| Compound | Space group | Functional | Remark | Formation energy [eV per atom] | experiment |
|---|---|---|---|---|---|
| Al3InAsBi3 | Pmm2 | N12 | - | 0.13 | - |
| Ag3Te4V | P-43m | HSE06 | doubtful: it includes the strain energy of another functional's geometry | -0.26 | - |
| P2Rb2Si | Ibam | LDA | doubtful: it includes the strain energy of another functional's geometry | -0.51 | - |
| TaWNb4 | Cmmm | HSE06 | - | 0.00 | - |
| Si4SeS5O2 | P1 | r²SCAN+D3(BJ) | doubtful: it includes the strain energy of another functional's geometry | -1.25 | - |
| Cl4RbSTa | C2 | rVV10 | - | -1.67 | - |
| AlSi2Sr | P-3m1 | SG4 | - | -0.33 | - |
| MgYCuAsP | Cm | r2SCAN | - | -1.03 | - |
| LaTe2Tl | R3m | PET-MAD-S 1.6 (machine-learned potential) | - | -1.35 | - |
| P3Se2TeY6 | C2/m | PBEsol | - | -1.78 | - |
| Al3Hf2Rh | R-3m | OFR2 | - | -0.70 | - |
| BeCd2MgTe4 | P-42m | r²SCAN+D3(BJ) | - | -0.60 | - |
| ordered Zn0.75Cd0.25Se | P-43m | SCAN+rVV10 | doubtful: it includes the strain energy of another functional's geometry | -0.72 | - |
| YTaO4 | I-4m2 | r2SCAN | - | -3.46 | YTaO4 (M' monoclinic, P2/c): formation enthalpy = -2067 kJ/mol (powder, 298 K, oxide melt solution calorimetry with literature oxide enthalpies) |
| In2GeI4 | C2/m | BEEF-vdW | doubtful: it includes the strain energy of another functional's geometry | -0.57 | - |
| Al2Ga4N4PSb | Cm | PET-OMat-S (machine-learned potential) | - | -0.33 | - |
| Ga3SiCN3 | Pm | r²SCAN+D3(BJ)-ATM | - | -0.64 | - |
| AgAsKRb | P2_1/m | HSE06 | - | -0.43 | - |
| Ag3CuPd2Sn2 | Amm2 | r2SCAN | - | -0.12 | - |
| BeZn3Te4 | I-42m | PBEsol | - | -0.38 | - |
| In3PAsSb | C2221 | PET-OMAD-S (machine-learned potential) | - | -0.14 | - |
| AuGaSSe | R3m | rVV10 | - | -0.13 | - |
| AlIn3S4Se2 | Cm | LDA | doubtful: it includes the strain energy of another functional's geometry | -0.66 | - |
| Ir2VZn | P4/mmm | AM05 | - | -0.39 | - |
| Cd2InLiS4 | I-42m | SevenNet-0 (machine-learned potential) | - | -0.80 | - |
| Ga2Al3P2Bi3 | R3m | PBEsol | - | -0.05 | - |
| Cu2GeSnTe4 | I-42m | HSE06 | - | -0.12 | - |
| Ag2S2Sr | I4/mmm | PBEsol | - | -0.83 | - |
| HfIr2 | Cmmm | r2SCAN | - | -0.92 | - |
| L12 Pd3Pt | Pm-3m | r2SCAN | - | -0.02 | - |
| Al3As2In4P5 | R3m | AM05 | doubtful: it includes the strain energy of another functional's geometry | -0.30 | - |
| TaWV2P4 | Fmm2 | HSE06 | - | -0.87 | - |